DFT results

| Crystal | Space group | Case | Theory | Remark | Result | experimental value |
|---|---|---|---|---|---|---|
| Ga1 In1 Sb2 | P3m1 | - | GGA-PBE | - | lattice constant a 4.533 angstrom; lattice constant c 7.477 angstrom; mass density 5.342 g/cm³; average nearest-neighbour interatomic distance 2.745 angstrom | - |
| Ge1 Ir3 La1 Si1 | P6/mmm | - | LAK | doubtful | density of states within about 0.4 eV of the Fermi energy 0.275 states/eV per atom | - |
| VW2Ge3Si3 | Cm | -3% biaxial strain in the (001) plane | GGA-PBE | - | density of states within about 0.2 eV of the Fermi energy 0.311 states/eV per atom | - |
| Re1 S1 Se1 | - | ultrathin sheet | SevenNet-l3i5 (machine-learned potential) | - | average in-plane Young's modulus Y$_{2D}$ 37.53 N/m | - |
| Co1 Fe2 Mn1 Ni8 | C2/m | - | GGA-PBE | - | volume per atom 11.2 A^3/atom | - |
| Ag5NCl2 | R-3m | - | GGA-PBE | - | formation energy 0.20 eV atom⁻¹ | - |
| Hf1 S2 Se6 Zr3 | Pm | -3% [010] uniaxial strain | GFN1-xTB (tight binding) | doubtful: it relaxed to a cell whose proportions differ from the given one's by over 8% | E(ε) − E(0) 4.974 meV/atom; uniaxial normal stress (compression negative) -2.246 GPa | - |
| Al1 Ga1 In2 O6 | P$\bar{6}$m2 | (0001) plane strained biaxially by +0.5% | GGA-PBE | - | min. optical phonon freq. at Γ (imag. as negative) 85.36 1/cm; orientationally averaged electronic relative permittivity ε$_{r}$,∞ 4.309 | - |
| LaFe9In2 | P4/mbm | - | GGA-PBE | - | lattice constant a 8.475 angstrom; lattice constant c 5.062 angstrom | - |
| YGe2NbO8 | I-4 | +1% uniaxial strain along [100] | GGA-PBEsol | doubtful: the k-points may have missed a band edge, or a crossing of bands | electron effective mass m* 2.11 m0 | - |
| fluorite-type cobalt disilicide | Fm$\bar{3}$m | (001) plane strained biaxially by -0.75% | PET-OMAD-S (machine-learned potential) | - | E(ε) − E(0) 1.215 meV/atom; mean in-plane normal stress in the tension-positive convention -2.074 GPa | - |
| aluminum thiophosphate | I222 | (001) plane strained biaxially by +0.8% | MACE-MPA-0+D3(BJ) (machine-learned potential) | doubtful: it relaxed to a cell whose proportions differ from the given one's by over 8% | volume per atom 24.3 A^3/atom | unstrained AlPS4 (P222): volume 23.99 Å³/atom (diffraction) |
| Ga1 O8 Sc1 Ta2 | Imm2 | - | GGA-PBE | - | mass density 7.139 g/cm³; average nearest-neighbour interatomic distance 1.987 angstrom; lattice constant a 6.686 angstrom; length of lattice vector b 6.753 angstrom; lattice constant c 6.229 angstrom; average Ga-site bond length (6 nearest neighbors) 2.039 angstrom | - |
| Cd2Mg6S5Se3 | P3m1 | +3% biaxial strain in the (0001) plane, other dimensions held | PET-OMAD-S+D3(BJ) (machine-learned potential) | - | E(ε) − E(0) 16.29 meV/atom; mean in-plane normal stress in the tension-positive convention 3.467 GPa | - |
| CdTi4P4S | I4/mmm | at 8 GPa | TPSS | - | density of states within about 0.2 eV of the Fermi energy 0.597 states/eV per atom | - |
| tungsten ditelluride | - | ultrathin sheet, +1% in-plane uniaxial strain perpendicular to the shortest lattice vector | GGA-PBEsol | - | lattice constant a 3.415 angstrom; length of lattice vector b 6.303 angstrom; average nearest-neighbour interatomic distance 2.728 angstrom; vertical height h between the lowest and highest atoms 4.149 angstrom; shortest bond length from W to its first coordination sphere 2.689 angstrom; longest W–neighbour distance in the first coordination sphere 2.835 angstrom | - |